formula & symmetry & case & expt. & functional & remark & result \\
\hline
Y2MoO6 & C2/c & point defect Ta_Y & - & the study of a defect in HSE06 (with r2SCAN's lattice and size correction) & - & deepest defect transition level measured from the nearer of the VBM and CBM (HSE06) 0.82 eV \\
wurtzite zinc(II) selenide & - & - & ZnSe (F-43m): surface energy 0.6 J/m² ((110) face, fracture energy, fracture experiments) & r2SCAN+rVV10 & - & flatness of the Wulff construction 1; mean specific surface energy of the Wulff polyhedron 0.60 J m-2 \\
Sn15GeO32 & Fmmm & - & - & B3LYP & - & density 6.72 g/cm³; energy relative to the most stable decomposition products 14 meV/atom \\
zinc-blende GeSi & - & - & - & r2SCAN+rVV10 & - & magnetic moment per atom 0.0 Bohr magnetons per atom \\
Zr2Zn3Ga3(111) surface & Pmmm & - & - & r²SCAN & - & electron work function 4.2 eV \\
olivine-type Mg2SnSe4 & - & - & - & r2SCAN+rVV10 & - & density 4.60 g/cm³; energy relative to the most stable decomposition products 10 meV/atom; cohesive energy Ec 3.57 eV per atom \\
TaRhGa & Pnma & - & - & r²SCAN & - & formation energy -0.5 eV per atom \\
La3Pd3Au2(0001) surface & P-62m & - & - & RPA, on RPBE's structures & - & adsorption energy ΔE_ads of H at the random-phase approximation (RPA) level -0.70 eV; E_ads^RPA(CO) -1.69 eV; E_ads(H) − E_ads(CO) (RPA) 0.99 eV \\
Mn2Ni & Immm & - & - & r2SCAN+rVV10 & - & density 7.25 g/cm³; energy relative to the most stable decomposition products 1 meV/atom; cohesive energy Ec 4.14 eV per atom; density of states at the Fermi level 0.54 per eV per atom \\
Ba2CuScO4 & P4/mmm & - & - & HSE & - & calculated smallest direct gap 3.53 eV \\
Ta5W & C2/m & - & - & r²SCAN & - & V/N 18 Å³ per atom \\
LiErO2 & P21/c & - & - & the study of doping limits (r2SCAN, against HSE06's band edges) & - & n-type Fermi-level limit below EC 0.57 eV; E_pin(p-type) − E_VBM 1.42 eV \\
Y3ZrO & Pm-3m & spin polarization neglected & - & r2SCAN+rVV10 & - & density 5.53 g/cm³; cohesive energy Ec 5.54 eV per atom; density of states at the Fermi level 1.117 per eV per atom \\
Mn10Si3Sb3 & P-62m & - & - & r²SCAN & - & V/N 15 Å³ per atom \\
La4GeTe3 & Cmmm & - & - & r²SCAN & - & shear modulus G 31 GPa; Young's modulus 78 GPa \\
SrLu2O4 & Cmcm & - & - & r²SCAN & - & V/N 14 Å³ per atom \\
CuAu2AsS4 & I-42m & - & - & HSE & - & formation energy 0.0 eV per atom \\
InGa3O6 & P-1 & point defect Ga_i & - & a hydrogen-like model (on r2SCAN's band mass) & a hydrogen-like estimate & EC − ED 0.03 eV \\
Na2MnCr2O6 & Cmcm & - & - & r2SCAN+U & - & calculated energy band gap 2.1 eV \\
Zr16BeBC8O6 & P2/m & no spin & - & r²SCAN & - & density 6.70 g/cm³; cohesive energy Ec 7.21 eV per atom; density of states at the Fermi level 0.299 per eV per atom \\
Ni5Ge2 & P63cm & point defect Ar_i & - & r²SCAN & with one Ni atom pushed out of its site & effective volume of one added argon atom 23.5 Å3 \\
HfFeAl & Cmcm & - & - & r²SCAN & - & bulk modulus B 133 GPa \\
Pb2IrO6 & Pnnm & point defect V_O^× & - & r²SCAN & - & change in total supercell magnetisation on introducing a vacancy 0.10 μB \\
V5Te8 & C2/m & (20-1) surface & - & r²SCAN & - & surface formation energy 0.5 J m-2 \\
HfCoGe2 & Pbam & - & - & r²SCAN & - & magnetic moment per atom 0.0 Bohr magnetons per atom \\
nickel(II) orthosilicate spinel & - & - & formation enthalpy -1390 kJ/mol, or -2.058 eV/atom (powder, 298.15 K) & HSE & - & formation energy -2.1 eV per atom \\
Zr2AlC MAX phase & - & Sb in dilute solid solution & - & r²SCAN & - & solution energy of Sb on the C site 3.13 eV; E_sol(Sb_C) at the solubility limit 4.90 eV; volume change per Sb atom substituting for C 22.7 Å3 \\
V5C2(152) surface & C2/m & - & - & r²SCAN & - & surface formation energy 3.1 J m-2 \\
In5As3Se3 & P31m & - & - & r2SCAN, harmonic & - & min. optical phonon freq. at Γ (DFT-r2SCAN, neg. if imag.) 41 cm-1; largest vibrational wavenumber at the Brillouin-zone centre (r2SCAN, LO shift omitted) 230 cm-1; minimum r2SCAN phonon frequency at cell-doubling zone-boundary points (negative if imaginary) 32 cm-1; max. imag. phonon freq. (r2SCAN, listed as negative, 0 if none) 0 cm-1; highest phonon frequency calculated with r2SCAN 238 cm-1; mean vibrational frequency from the r²SCAN functional 136 cm-1 \\
Rb2FeO4 (rubidium ferrate) & Pnma & - & - & r²SCAN & - & formation energy -1.6 eV per atom \\
SrSnO2 & P21/m & - & - & rev-vdW-DF2 & - & magnetic moment per atom 0.0 Bohr magnetons per atom \\
Ba9In4 & I4/m & - & - & r²SCAN & - & calculated energy band gap 0.0 eV \\